Q: What does DFT-r2SCAN give for Ca4Y4Mn3SnNb4O24 (P1)?
A: The V/N is 12.5 Å³ per atom.

Q: What does r2SCANh give for VMnFeSi (F-43m)?
A: The V/N is 10.7 Å³ per atom.

In the lab, Sn (I41/amd) shows a volume of 27.06 Å³/atom (298 K, diffraction).
Q: What does r2SCAN+rVV10 give for BC8 elemental tin?
A: The V/N is 31.6 Å³ per atom.

Experiment gives Pt3Sn (Pm-3m) a volume of 16.00 Å³/atom (diffraction).
Q: What does DFT-r2SCAN give for L12 Pt3Sn (Pm-3m)?
A: The V/N is 16.3 Å³ per atom.

Task: estimate the DFT-r2SCAN result for CaCuAl (Imma).
Answer: V/N 18.9 Å³ per atom

Q: What does DFT-r2SCAN give for Eu3Ni7B2 (R-3m)?
A: The V/N is 13.7 Å³ per atom.

Q: What does DFT-HSE06 give for PbLa6O4(PO4)4 (P-1)?
A: The V/N is 14.2 Å³ per atom.

Q: What does r2SCAN+rVV10 give for CsSc18As12Te9 (P-62m)?
A: The V/N is 25.8 Å³ per atom.

Task: estimate the r2SCAN+rVV10 result for CsKPtTe3 (P-1).
Answer: V/N 38.0 Å³ per atom

Q: What does r2SCAN+rVV10 give for CaCu2SiS4 (I-42m)?
A: The V/N is 19.2 Å³ per atom.

Q: What does DFT-r2SCAN give for Ti2TcBe (P4/mmm)?
A: The V/N is 13.9 Å³ per atom.

Q: What does DFT-r2SCAN give for Tl2ZnB2O5 (P1)?
A: The V/N is 16.1 Å³ per atom.